Formula & Symmetry & System & Functional & Volume [Å³/atom] & experimental value \\
\hline
Ti2CrCoPt2Al2 & F222 & - & PET-OMat-S (machine-learned potential) & 14 & - \\
ZnIn2CdF6 & P4/mmm & pressure: 3 GPa & LDA & 14 & - \\
TiO2 & I41/amd & - & GFN1-xTB (tight binding) & 21 & TiO2 (P42/mnm): volume = 10.39 Å³/atom (diffraction) \\
InAl4P2As3 & Imm2 & - & GFN1-xTB (tight binding) & 22 & - \\
BaSrCa4O6 & C2/m & - & PET-OMat-S (machine-learned potential) & 16 & - \\
Ta2Cr3C2N3 & P3m1 & - & SCAN+rVV10 & 9 & - \\
MgCdZnSe3 & P63mc & pressure: 3 GPa & r2SCAN & 25 & - \\
TiPt2S5Se & Cm & - & PET-OMat-S+D3(BJ) (machine-learned potential) & 18 & - \\